When fluorite TiO2 is calculated with DFT (PBE), the ΔE_f is -2.75 eV/atom. In the lab, TiO2 (phase not stated) shows a formation enthalpy of -939.7 kJ/mol (298.15 K).
We ran DFT-LDA on Nb3 O8 Zr1 (space group Pmmm) (remark: doubtful: it includes the strain energy of another functional's geometry) and found that its ΔE_f is -3.11 eV/atom.
When Na3As (space group P63/mmc) is calculated with PET-OMAD-S (machine-learned potential), the ΔE_f is -0.40 eV/atom. As measured, Na3As (P63/mmc) has a formation enthalpy of -205 kJ/mol (single crystal, 298.15 K).
When Nb2 P3 Ta1 (space group Cm) (Cm chemical order, 50% hetero-pairs) is calculated with DFT (PBEsol), the ΔE_f is -1.09 eV/atom.
When O6 Pb1 Sr1 Ti2 (space group Pmm2) is calculated with DFT (PBE), the ΔE_f is -2.71 eV/atom.
We ran DFT (PBE) on Br4 Ge1 Sr4 (space group P-43m) and found that its ΔE_f is -1.60 eV/atom.
When Cd3 O10 Se3 (space group P21) is calculated with DFT (PBEsol), the ΔE_f is -1.01 eV/atom.
When hexagonal K3Bi (space group P63/mmc) is calculated with DFT (PBEsol), the ΔE_f is -0.38 eV/atom. Measurements on it find a formation enthalpy of -226.4 kJ/mol.
When ordered SnSe1.25Te0.75 (space group Pm) is calculated with rev-vdW-DF2, the ΔE_f is -0.20 eV/atom.
We ran DFT (PBE) on N8 Si1 Zr5 (space group R-3m) and found that its ΔE_f is -1.27 eV/atom.
We ran DFT (PBE) on ordered ZrS0.25Se1.75 (space group C2) and found that its ΔE_f is -1.07 eV/atom.
We ran rSCAN on F1 La1 O1 (space group P4/nmm) (remark: doubtful: it includes the strain energy of another functional's geometry) and found that its ΔE_f is -4.04 eV/atom. In the lab, F1 La1 O1 (R-3m) shows a formation enthalpy of -1211 kJ/mol, or -4.184 eV/atom (powder, 298 K, oxide melt drop solution calorimetry).
When tetragonal BaTiO3 (space group P4mm) is calculated with WC, the ΔE_f is -3.19 eV/atom. Experiment gives it a formation enthalpy of -1653 kJ/mol (298 K).
When Ba1 O2 S1 Si1 (space group P4/mmm) is calculated with DFT (PBE), the ΔE_f is -1.58 eV/atom.
We ran SevenNet-l3i5 (machine-learned potential) on Ga2 Ge2 Se5 (space group P-3m1) (remark: doubtful: it includes the strain energy of another functional's geometry) and found that its ΔE_f is -0.32 eV/atom.
When Al1 N4 Sc2 Y1 (space group Cm) is calculated with r2SCAN meta-GGA, the ΔE_f is -1.83 eV/atom.
We ran PET-OMat-S (machine-learned potential) on Au1 Cd1 Sb1 (space group P4/nmm) and found that its ΔE_f is 0.03 eV/atom.
When CaCdZnS3 (space group P3m1) is calculated with DFT (PBE), the ΔE_f is -1.04 eV/atom.
We ran optB88-vdW on Ag1 Au1 P2 Sr2 (space group P-6m2) (remark: doubtful: it includes the strain energy of another functional's geometry) and found that its ΔE_f is -0.94 eV/atom.
We ran r2SCAN meta-GGA on Ca1 O6 Sr1 Ti2 (space group Imm2) and found that its ΔE_f is -3.48 eV/atom.
We ran MACE-MPA-0 (machine-learned potential) on ordered Sn0.5Si0.5C (space group P3m1) and found that its ΔE_f is 0.36 eV/atom.
We ran DFT (PBE) on D1a MoNi4 (remark: doubtful: it includes the strain energy of another functional's geometry) and found that its ΔE_f is -0.08 eV/atom.
We ran DFT (PBE) on Mg1 P1 Zn5 (space group P4/mmm) (remark: doubtful: it includes the strain energy of another functional's geometry) and found that its ΔE_f is 0.05 eV/atom.
We ran LAK on As6 Ga5 Sb1 (space group Pmm2) (remark: doubtful: it includes the strain energy of another functional's geometry) and found that its ΔE_f is -0.26 eV/atom.
We ran SevenNet-0+D3(BJ) (machine-learned potential) on ordered Mg0.25Hg0.75Te (space group Pm) and found that its ΔE_f is -0.27 eV/atom.
We ran PBE+D3(BJ) on ordered NbSe0.5Te1.5 (space group P3m1) and found that its ΔE_f is -0.52 eV/atom.
We ran PET-MAD-S 1.6 (machine-learned potential) on Ta1 Zn2 (space group Fd-3m) and found that its ΔE_f is -0.17 eV/atom.
We ran DFT (PBE) on SiGe (space group P63/mmc) and found that its ΔE_f is 0.35 eV/atom.
When Ni3 Pd2 Ru1 Si3 (space group Amm2) is calculated with DFT (PBEsol), the ΔE_f is -0.63 eV/atom.
When CsMgBi (space group P4/nmm) is calculated with PET-OMAD-S (machine-learned potential), the ΔE_f is -0.52 eV/atom.
We ran DFT-LDA on CsRbBr8 (space group Pc) and found that its ΔE_f is -1.18 eV/atom.
When La1 O6 Sc1 Y2 (space group P3m1) is calculated with DFT (PBE), the ΔE_f is -3.42 eV/atom.